Simulation summary

At the DFT-r2SCAN level, Zr substituting for Ta in AgTaF6 [P42/mcm] (1 in 4) shows a lattice parameter a of 4.994 Å, a unit-cell edge length c of 9.179 Å, a mean distance between the dopant and its 6 nearest neighbours of 2.025 Å and a change in average atomic volume of -2.240 %.

At the DFT-r2SCAN level, Sb substituting for W in Ba2WO5 [Pnma] (1 in 4) shows a lattice parameter a of 7.449 Å, a unit-cell parameter b of 5.745 Å, a unit-cell edge length c of 11.56 Å, a mean distance between the dopant and its 6 nearest neighbours of 1.994 Å and a change in average atomic volume of 0.754 %.

According to DFT-HSE06, AuAlS₂ [#15] has a lattice parameter a of 14.49 Å, a unit-cell parameter b of 3.554 Å, a unit-cell edge length c of 6.174 Å, a calculated density of 6.299 g cm⁻³, a mean nearest-neighbor separation of 2.337 Å and a β (conventional cell) of 107.2 °.

At the DFT-HSE06 level, MgCd₃S₂Te₂ [#8] shows a lattice parameter a of 14.44 Å, a unit-cell parameter b of 4.370 Å, a unit-cell edge length c of 7.560 Å, a calculated density of 4.826 g cm⁻³, a mean nearest-neighbor separation of 2.593 Å and a β (conventional cell) of 100.8 °.

According to DFT-r2SCAN, oxygen-site nitrogen (N_{O}) in Ca₆In₂O [#225] (1 of 4 replaced) has a lattice parameter a of 9.991 Å, a mean distance between the dopant and its 6 nearest neighbours of 2.391 Å and a change in average atomic volume of 0.835 %.

At the DFT-r2SCAN level, BaIrP [P213] shows a lattice parameter a of 6.501 Å. In the lab, it shows a = 6.531 Å.

According to DFT-r2SCAN, cubic Laves phase TaCo₂ has a lattice parameter a of 6.756 Å. Experimentally, TaCo2 (Fd-3m) has a = 6.71 Å (diffraction).

At the DFT-r2SCAN level, GeSiCSn [#25] shows a lattice parameter a of 3.676 Å, a unit-cell parameter b of 3.759 Å and a unit-cell edge length c of 10.65 Å.

At the DFT-r2SCAN level, Mg₂Cu₃P [#194] shows a lattice parameter a of 4.979 Å, a unit-cell edge length c of 7.734 Å, a calculated density of 5.405 g cm⁻³, a mean nearest-neighbor separation of 2.550 Å and a minimum atomic pair distance r_min of 2.423 Å.

At the DFT-r2SCAN level, Sc3GeN [P4/mbm] shows a lattice parameter a of 6.113 Å, a unit-cell edge length c of 4.409 Å, a calculated density of 4.465 g cm⁻³, a mean nearest-neighbor separation of 2.325 Å and a minimum atomic pair distance r_min of 2.188 Å.

At the DFT-r2SCAN level, oxygen-site hydrogen (H_{O}) (next to 2 Nb) in R-niobia (1 of 30 replaced) shows a lattice parameter a of 12.91 Å, a unit-cell parameter b of 3.841 Å, a unit-cell edge length c of 3.942 Å, a mean distance between the dopant and its 2 nearest neighbours of 1.960 Å and a change in average atomic volume of -0.478 %.

At the DFT-r2SCAN level, oxygen-site nitrogen (N_{O}) (site 1 of 4) in CoP₂O₇ [#5] (1 of 21 replaced) shows a lattice parameter a of 6.381 Å, a unit-cell parameter b of 7.614 Å, a unit-cell edge length c of 4.372 Å, a mean distance between the dopant and its 2 nearest neighbours of 1.640 Å and a change in average atomic volume of -7.948 %.

At the DFT-r2SCAN level, SrPdIn4 [Cmcm] shows a lattice parameter a of 4.601 Å, a unit-cell parameter b of 17.17 Å, a unit-cell edge length c of 7.502 Å, a calculated density of 7.322 g cm⁻³, a mean nearest-neighbor separation of 2.888 Å and a mean nearest-neighbour (NN) separation for indium of 2.836 Å.

At the DFT-r2SCAN level, NiAs-type aluminium phosphide shows a lattice parameter a of 3.593 Å and a unit-cell edge length c of 5.698 Å.

According to DFT-r2SCAN, niobium-site titanium (Ti_{Nb}) in Cu₃Nb₂O₈ [#2] (1 of 4 replaced) (remark: not the ground state) has a lattice parameter a of 5.192 Å, a unit-cell parameter b of 5.412 Å, a unit-cell edge length c of 5.965 Å, a mean distance between the dopant and its 6 nearest neighbours of 2.006 Å and a change in average atomic volume of -1.831 %.

At the DFT-r2SCAN level, CaSc₄Ga₅ [#123] shows a lattice parameter a of 3.410 Å, a unit-cell edge length c of 16.96 Å, a calculated density of 4.789 g cm⁻³, a mean nearest-neighbor separation of 2.917 Å and a mean Ca–neighbor distance (14 nearest neighbors) of 3.276 Å.